Calculated properties

r²SCAN gives NiGe2 (Cmcm) a magnetic moment of 0.00 μB per atom.
PBEsol gives Zr12Pb5C8 (P63/mmc) a theoretical band gap of 0.00 eV.
r²SCAN gives a TiS2(10-11) slab (P-3m1) an ionization energy of 6.88 eV.
r²SCAN gives Ni7Pd (Fm-3m) a formation energy of 0.04 eV per atom.
r²SCAN predicts that BaBeO2 (R-3c) has a density of 4.85 g/cm³, an energy above competing phases of 14 meV/atom and a cohesive energy of 5.78 eV/atom.
r²SCAN predicts that Li4Pt7As6 (Im-3m) has a bulk modulus of 126 GPa.
HSE06, as a correction to r2SCAN+rVV10 predicts that a CsGeBr3(100) slab (Cmc21) (remark: about 0.9 eV less on a face of like energy) has an ionisation energy by HSE06 of 4.98 eV and an electron affinity by HSE06 of 3.58 eV.
r²SCAN predicts that a NaSrCaSiO4F(001) slab (Ima2) (remark: may be polar) has a surface energy of 1.00 J/m².
r²SCAN gives KIn3Ta3WO12 (Cm) a density of 7.32 g/cm³, a cohesive energy of 6.10 eV/atom and a states at Fermi level of 0.153 per eV per atom.
r²SCAN gives Al3TaN4 (P63mc) a bulk modulus of 237 GPa.
r2SCAN+rVV10 predicts that NaTa4Ni20Cu4Te4 (I4/mmm) has an elongation of the equilibrium shape of 1, a flatness of the equilibrium shape of 6.08, a share of the equilibrium shape on its main form of face of 75 %, a mean surface energy of the equilibrium shape of 0.69 J/m², a formation energy of a 5 nm particle of -0.114 eV per atom and a sphericity of the equilibrium shape of 0.57.
HSE06 gives 2H delafossite CuAlO2 a volume of 10.0 Å³ per atom. In the lab, CuAlO2 (P63/mmc) shows a volume of 9.99 Å³/atom (diffraction).
HSE06 predicts that AuAlI4 (I-4) has a magnetic moment of 0.00 μB per atom.
r2SCANh predicts that Mg7Cd8SnSi16P32 (P2) has a magnetic moment of 0.00 μB per atom.
HSE06 gives the neutral V_O defect in double perovskite LiLa2NbO6 a change of the net moment by a vacancy of 0.00 μB.
HSE06 predicts that Na8CaZnW2N8 (C2) has a volume of 14.9 Å³ per atom.
r²SCAN predicts that Zn3Sn3As2P4 (I-42d) has an electronic permittivity by r2SCAN of 11.34.
r²SCAN gives Al5B8 (I4/mmm) a density of 2.85 g/cm³, an energy above competing phases of 386 meV/atom, a cohesive energy of 4.86 eV/atom and a states at Fermi level of 0.18 per eV per atom.
r²SCAN gives CeNiSb (P63/mmc) a largest atomic moment of 1.02 μB, a magnetisation of 0.18 T, a size of the spin polarisation at Fermi level of 69 % and a lead of parallel spins over the best other order of 4.7 meV per magnetic atom.
r²SCAN gives TbY3Al8 (R3m) a root-mean-square Fermi velocity of 3.97 10⁵ m/s, a plasma frequency along a of 3.56 eV, a plasma frequency along b of 3.56 eV and a plasma frequency along c of 3.51 eV.
G0W0 with spin-orbit coupling gives K5Bi4InSe2S8 (R-3m) a theoretical band gap of 1.70 eV.
r2SCAN+rVV10 predicts that Li2Si7As6 (C2/m) has a mean surface energy of the equilibrium shape of 0.45 J/m², a share of the equilibrium shape on its main form of face of 50 %, a flatness of the equilibrium shape of 1.65, an elongation of the equilibrium shape of 2.09, a sphericity of the equilibrium shape of 0.73 and a formation energy of a 5 nm particle of -0.115 eV per atom.
r2SCAN+rVV10 predicts that CuGaO2 (Pna21) has a volume of 11.7 Å³ per atom. Experimentally, it has a volume of 11.90 Å³/atom (293 K, diffraction).
a learned potential, on slabs that it relaxed and DFT didn't gives Hf2Be2PbTe2 (Cmmm) a mean surface energy of the equilibrium shape, from slabs that a learned potential relaxed and DFT didn't of 0.64 J/m², a share of the equilibrium shape on its main form of face, from slabs that a learned potential relaxed and DFT didn't of 54 %, a flatness of the equilibrium shape, from slabs that a learned potential relaxed and DFT didn't of 2.96, an elongation of the equilibrium shape, from slabs that a learned potential relaxed and DFT didn't of 1.04 and a sphericity of the equilibrium shape, from slabs that a learned potential relaxed and DFT didn't of 0.76.
r2SCAN+rVV10 predicts that Mg2HfO4 (R-3m) has a formation energy of -3.25 eV per atom.
r²SCAN gives NiPtO2 (R-3m) a largest atomic moment of 1.11 μB, a magnetisation of 0.28 T, a size of the spin polarisation at Fermi level of 79 % and a lead of parallel spins over the best other order of 25 meV per magnetic atom.
r2SCAN+rVV10 predicts that CaHg10TcTe4S8 (P1) has a bulk modulus of 38 GPa.
r²SCAN predicts that Cs2Li3WAs3Se (Pc) has a formation energy of -0.79 eV per atom.
r2SCAN+rVV10 predicts that BeAl2O4 (Fd-3m) has a theoretical band gap of 7.65 eV. Experiment gives BeAl2O4 (Pnma) a band gap of 9.0 eV (approximate value).
r²SCAN predicts that CsBiMo2O8 (Pccm) has a volume of 16.9 Å³ per atom.
r²SCAN gives Sr7EuMg8O16 (Pm) (remark: the magnetic order is undecided) a magnetic moment of 0.22 μB per atom.
r²SCAN gives the neutral V_N defect in NaBeN (P4/nmm) (nitrogen chemical potential at its upper limit) a formation energy of 4.11 eV.